Calculated properties

Task: estimate the revPBE result for a 2D sheet of TaSe$_2$ (tantalum diselenide).
Answer: work function φ 5.32 eV

Task: estimate the LDA result for Al2SnO5 (space group Cmcm) (remark: doubtful: it includes the strain energy of another functional's geometry).
Answer: formation enthalpy -2.71 eV/atom

Q: What does PBE give for a (111)-oriented surface of L12 Fe$_3$Ga (space group Pm$\bar{3}$m) (t$_{film}$ = 6.2 Å) (remark: doubtful: it includes the strain energy of another functional's geometry)?
A: The surface energy is 2.07 J/m².

Task: estimate the r2SCAN result for TaNbO5 (space group Pmc21).
Answer: Hill shear modulus 20.08 GPa and polycrystalline Young's modulus (Hill) 46.57 GPa

Task: estimate the MACE-MPA-0 (machine-learned potential) result for a neutral Mo monovacancy (V$_{\mathrm{Mo}}$) (site 2 of 2) in trigonal Mo2 S1 Se7 Ta2 (space group P3m1) (36-atom supercell, referenced to the pure elements) (remark: doubtful: it includes the strain energy of another functional's geometry).
Answer: defect formation energy 3.79 eV

Q: What does PBE give for NaLiTa2O6 (space group R3)?
A: The directionally averaged hole effective mass (harmonic mean) is 2.683 m₀.

Q: What does vdW-DF2 give for a sheet of CuSnO2 (space group P4mm) (3 layers) (remark: doubtful)?
A: The density of electronic states g(E) within roughly 0.2 eV on either side of the Fermi level is 0.325 states/eV per atom.

Task: estimate the LDA result for a sheet of α-SnSe (space group Pnma) (2 layers).
Answer: ionization potential (IP) 4.60 eV
When SnSe (orthorhombic (GeS-type, Pnma)) is measured, the ionisation energy is 4.92 eV ((100) face, XPS secondary cut-off).